Computed values

chalcopyrite CuInS2 (I-42d), Zr substituting for Cu, 1 in 8 | HSE (remark: doubtful: it includes the strain energy of another functional's geometry) | ΔE_sub: 1.21 eV
linzhiite (FeSi2), (110)-oriented surface, 7.6 Å film | GGA-PBEsol | E_vac − E_F: 4.93 eV [experimental value: FeSi2 (Cmce): work function = 4.7 eV (film, ultraviolet photoelectron spectroscopy)]
CoPdNi4 (P3m1), (11-20)-oriented surface, 3.8 Å film | r²SCAN | E_vac − E_F: 4.39 eV
In6Al3GaP10 (Pm) | r²SCAN | average volume per atom: 23.5 Å^3/atom
BaPd2Ga (Pmmn), neutral V_{Ba} center, 32-atom cell, from the pure elements | GGA-PBEsol | ΔE_f: 3.32 eV
CeOsSi3 (I4mm), (100) surface, 8.3 Å film | GGA-PBEsol | density of states within about 0.2 eV of the Fermi energy: 1.224 states/eV per atom
Pt4AgZn5 (P4/mmm) | PET-OMAD-S (machine-learned potential) | softest optical mode frequency at q = 0 (negative if unstable): 37.01 cm^-1
Ti4CO3 (Pm-3m) | MACE-MPA-0 (machine-learned potential) | average volume per atom: 9.8 Å^3/atom